Simulation summary

1. Al2CoRu [Cmmm]: PBEsol compression modulus 204 GPa
2. MnPd2Pt [P4/mmm]: MACE-MPA-0 (machine-learned potential) compression modulus 166 GPa
3. B4N3P [Cm]: PBEsol compression modulus 289 GPa
4. L12 Ir3Hf: r²SCAN compression modulus 304 GPa [observed: bulk modulus = 279 GPa (powder, high-pressure X-ray diffraction)]
5. Pb6S5Se [P-3m1]: PBEsol compression modulus 58 GPa
6. PdLaSb [F-43m]: AM05 compression modulus 86 GPa
7. InCuBa2 [Fm-3m]: HSE06 compression modulus 22 GPa
8. CuZnBa4O6 [C2/m]: PET-OMat-S (machine-learned potential) compression modulus 75 GPa
9. In3Ni2Zr [P6/mmm]: PET-OMat-S (machine-learned potential) compression modulus 109 GPa
10. BeHg2CdTe4 [I-4]: PBEsol compression modulus 46 GPa
11. ZrAlNaO4 [I-4]: PBEsol compression modulus 39 GPa
12. Al3InN4 [Pm]: PET-OMAD-S (machine-learned potential) compression modulus 177 GPa